Calculations on tetragonal EuAuTeF in P4/nmm, tetragonal with PBEsol+U yield an atomic volume of 21.2 Å3/atom.
Calculations on rhombohedral Al2NP in R3m, rhombohedral (under an applied pressure of 8 GPa) with r²SCAN yield a (V − V_0)/V_0 of -5.684 %.
Calculations on Ag7Cu in Pmmm with PET-OMAD-S (machine-learned potential) yield a Voigt–Reuss–Hill shear modulus of 38.09 GPa, an aggregate Young's modulus Y (VRH) of 103.2 GPa, a structural energy difference relative to the P4/mmm form of 11.80 meV per atom, a Voigt-Reuss-Hill Poisson ratio ν_VRH of 0.354, an aggregate compressional wave velocity V_P of 3.988 km s⁻¹ and a shear sound speed (polycrystalline) of 1.894 km s⁻¹.
Calculations on hexagonal Ni2SnSb in P-6m2, hexagonal (biaxial ε_∥ = +0.75%, (11-20) plane) with r²SCAN yield an optical reflectivity at a wavelength of 589 nm of 53.26 %, a refractive index n (λ = 589 nm) of 2.611, a k at 589 nm of 3.050, a refractive index n (λ = 193 nm) of 1.102 and a k at 193 nm of 2.101.
With LDA, we obtain for trigonal Mg2In2Se3Te2 in P-3m1, trigonal a computed energy band gap of 1.12 eV.
With HSE06, we obtain for AuRhSe2 in P63/mmc (+6.75% shear strain between [0001] and [11-20]) a ⟨d_NN⟩ of 2.436 Å, a d_min(Au–first shell) of 2.425 Å and a maximum first-shell Au–neighbour separation r_max of 2.425 Å.
Calculations on tetragonal Li2InGaS4 in I-42m, tetragonal with PET-MAD-S 1.6+D3(BJ) (machine-learned potential) yield a ΔH_f of -1.24 eV per atom.
With r2SCAN+rVV10, we obtain for monoclinic Pt2Sn3 in P21/m, monoclinic (biaxial ε_∥ = +1.5%, (010) plane) a D(E) averaged from about 0.2 eV below to about 0.2 eV above E_F of 0.345 states/eV per atom.
Calculations on orthorhombic IrPTe in Pmn21, orthorhombic with MACE-MPA-0 (machine-learned potential) yield a K_0 of 142 GPa.
With optB86b-vdW, we obtain for tetragonal MoMn2Al5 in I4/mmm, tetragonal a computed energy band gap of 0.00 eV.
Calculations on Fr4MgP2 in R-3m with PET-MAD-S 1.6 (machine-learned potential) (remark: without LO-TO splitting) yield a top zone-centre optical mode of 474 cm^-1.
With HSE06, we obtain for tetragonal USbTe in I4/mmm, tetragonal a computed energy band gap of 0.00 eV. Measurements on USbTe (P4/nmm) find a band gap of 0 eV (a metal, no gap).
Calculations on 21R-SiC in R3m, rhombohedral (under an applied pressure of 4 GPa) with PBEsol yield a conduction-band effective mass of 0.50 m0. Experiment gives SiC (alpha, wurtzite, P63mc) at ambient pressure an electron mass of 0.6 m_e (300 K).
Calculations on orthorhombic C6H15Cl3CuN2O in Pna21, orthorhombic (under an applied pressure of 1 GPa) with CHGNet 0.3.0+D3(BJ) (machine-learned potential) yield an atomic volume of 8.7 Å3/atom. In the lab, C6H15Cl3CuN2O (Pna21) at ambient pressure shows a volume of 9.76 Å³/atom (93 K, diffraction).
Calculations on Sr2Cu3O5 in Immm with r²SCAN yield an atomic volume of 12.4 Å3/atom.
With PBEsol, we obtain for tetragonal MnSn2 in P4/mmm, tetragonal (remark: not the ground state) a density of 7.500 g/cm3, a ⟨d_NN⟩ of 2.764 Å, a cell parameter a of 4.636 Å, a cell length c of 3.012 Å and an average distance from the Sn site to its 10 nearest neighbors of 3.019 Å.
With PET-OMAD-S (machine-learned potential), we obtain for V2GaSi in P63/mmc a K_0 of 129 GPa.
Calculations on monoclinic PtTa2S4Se2 in C2/m, monoclinic (under an applied pressure of 1.5 GPa) with LDA yield a computed energy band gap of 0.00 eV.
With r²SCAN, we obtain for monoclinic RuPd3Ge4 in Pm, monoclinic (biaxial ε_∥ = +3%, (001) plane) a D(E) averaged from about 0.2 eV below to about 0.2 eV above E_F of 0.402 states/eV per atom, a strain-induced change in total energy of 17.41 meV per atom and a direction-averaged in-plane stress σ_ip (positive for tension) of 5.724 GPa.
With rev-vdW-DF2, we obtain for trigonal HfTi2Te6 in P-31m, trigonal (biaxial ε_∥ = +1.2%, (0001) plane) a strain-induced change in total energy of 1.855 meV per atom and a direction-averaged in-plane stress σ_ip (positive for tension) of 1.032 GPa.
Calculations on Hf3CdC2 in P63/mmc (+2.4% biaxial strain in the (11-20) plane) with r²SCAN yield an atomic volume of 16.4 Å3/atom.
With revTPSS, we obtain for tetragonal Ba2Pb2Sb2O in I4/mmm, tetragonal (remark: doubtful: it includes the strain energy of another functional's geometry) a ΔH_f of -1.00 eV per atom.
Calculations on rhombohedral Ga5N3Sb2 in R3m, rhombohedral with r²SCAN yield an atomic volume of 17.1 Å3/atom.
With r²SCAN, we obtain for Hf3Zr3PdSb2 in P-62m a density of 9.922 g/cm3, a ⟨d_NN⟩ of 2.851 Å, a cell parameter a of 7.791 Å, a cell length c of 3.690 Å and an average distance from the Pd site to its 6 nearest neighbors of 2.674 Å.
Calculations on hexagonal BaCo2Ge in P63/mmc, hexagonal (under an applied pressure of 3 GPa) with PBEsol yield a D(E) averaged from about 0.2 eV below to about 0.2 eV above E_F of 1.277 states/eV per atom, a spin polarization around the Fermi energy of -57.03 %, a highest spin magnetic moment among all atomic sites of 0.732 μB, a magnetocrystalline anisotropy energy (positive for an easy axis) of -0.069 meV per atom, a magneto-crystalline anisotropy energy (MAE) per volume (positive values favour an easy axis) of -0.572 MJ/m³ and an orbital magnetic moment of the most magnetic element of 0.031 μB.
Calculations on orthorhombic Nb11W in Immm, orthorhombic (-0.75% axial strain in the [010] direction) with r²SCAN yield a maximum first-shell W–neighbour separation r_max of 2.837 Å and an average Poisson strain of 0.334 %.
Calculations on rhombohedral Ca6MoWO12 in R-3, rhombohedral (+2% axial strain in the [11-20] direction) with r2SCAN0 yield a computed smallest direct gap of 5.142 eV.
Calculations on cubic Mo3Al in Fm-3m, cubic with TM yield an atomic volume of 15.2 Å3/atom.
With PBEsol, we obtain for rhombohedral Hg3Zn2STe4 in R3m, rhombohedral a computed energy band gap of 0.00 eV.
With r²SCAN, we obtain for ZrFeSi in P4/nmm an atomic volume of 15.3 Å3/atom.
Calculations on MgTiF6 in Fm-3m with revPBE0 yield a computed smallest direct gap of 7.577 eV.
With PBEsol, we obtain for orthorhombic Rh2Ni3 in Immm, orthorhombic (biaxial ε_∥ = -0.75%, (001) plane) a maximum first-shell Ni–neighbour separation r_max of 2.611 Å and a strain along the (001) plane normal of 0.756 %.